First-principles data

Q: What does PBE give for the cobalt iridium silicide CoIr2Si6 (P-3m1)?
A: The atomic volume is 14.7 Å^3/atom.

Q: What does PBEsol give for the hafnium titanium iridium silicide HfTiIr2Si4 (Pm) (ε_[010] = -3%, uniaxial)?
A: The atomic volume is 14.4 Å^3/atom.

Q: What does GFN1-xTB (tight binding) give for Al3GaP3As (R3m) (ε_[0001] = +2%, uniaxial)?
A: The atomic volume is 21.9 Å^3/atom.

Task: estimate the PET-OMat-S (machine-learned potential) result for the lanthanum nickel silicide LaNi2Si2 (I4/mmm).
Answer: atomic volume 16.3 Å^3/atom

Q: What does SevenNet-l3i5 (machine-learned potential) give for V2Zr2GeSi (P4mm)?
A: The atomic volume is 16.8 Å^3/atom.

Task: estimate the PBE result for the gallium manganese silicide Ga2MnSi (Fm-3m) (remark: not the ground state).
Answer: atomic volume 16.4 Å^3/atom

Task: estimate the PBE result for Fe5Co2PdNi2 (P4/mmm) (at 6 GPa).
Answer: atomic volume 11.6 Å^3/atom

Q: What does r2SCAN give for the tantalum niobium phosphide TaNbP2 (Imm2) (ε_[010] = +1.5%, uniaxial)?
A: The atomic volume is 15.9 Å^3/atom.

Task: estimate the MACE-MPA-0 (machine-learned potential) result for GeSi2O6 (C222).
Answer: atomic volume 14.8 Å^3/atom

Q: What does MACE-MPA-0 (machine-learned potential) give for the cesium lead tin iodide CsPbSnI5 (Fmmm)?
A: The atomic volume is 44.8 Å^3/atom.

Q: What does r2SCAN give for high quartz (SiO2) ((10-10)-plane biaxial strain: +1.2%)?
A: The atomic volume is 13.8 Å^3/atom.
As measured, unstrained SiO2 (P6222) has a volume of 13.23 Å³/atom (diffraction).

Q: What does LDA give for SnSi3O8 (R3m) (under 5 GPa)?
A: The atomic volume is 18.5 Å^3/atom.

Q: What does PET-OMat-S (machine-learned potential) give for the vanadium niobium oxide VNbO4 (Cmmm) (under 16 GPa)?
A: The atomic volume is 10.8 Å^3/atom.

Q: What does PBE give for the scandium yttrium aluminum arsenide Sc2YAlAs4 (Pmmm) (under 5 GPa)?
A: The atomic volume is 20.2 Å^3/atom.

Q: What does r2SCAN give for VTi4CN4 (Immm) ((001)-plane biaxial strain: -1.6%)?
A: The atomic volume is 9.2 Å^3/atom.

Task: estimate the revTPSS result for SiSn (Cm) ((001)-plane biaxial strain: +2%).
Answer: atomic volume 21.2 Å^3/atom

Task: estimate the PBEsol result for zinc-blende ZnSe.
Answer: atomic volume 22.4 Å^3/atom
Experiment gives ZnSe (F-43m) a volume of 22.76 Å³/atom (diffraction).

Task: estimate the PET-OMat-S (machine-learned potential) result for Ge3Hf3N8 (C2).
Answer: atomic volume 12.8 Å^3/atom

Q: What does PBE give for wurtzite CdO (P6_3mc)?
A: The atomic volume is 16.8 Å^3/atom.
In experiments on CdO (Fm-3m), the volume is 12.94 Å³/atom (diffraction).

Task: estimate the SevenNet-0 (machine-learned potential) result for MnNiTe2 (P-3m1).
Answer: atomic volume 20.6 Å^3/atom

Q: What does PBE give for As2SiO5 (Cmc2_1)?
A: The atomic volume is 15.4 Å^3/atom.

Task: estimate the r2SCAN result for TiTaNbN3 (C2/c).
Answer: atomic volume 10.3 Å^3/atom

Task: estimate the PET-OMAD-S (machine-learned potential) result for the magnesium zinc oxide MgZn5O6 (P-3m1) (ε_[11-20] = -1%, uniaxial).
Answer: atomic volume 9.6 Å^3/atom

Q: What does PBEsol give for SiGe5N8 (Pm) (-3% biaxial strain in the (001) plane)?
A: The atomic volume is 11.6 Å^3/atom.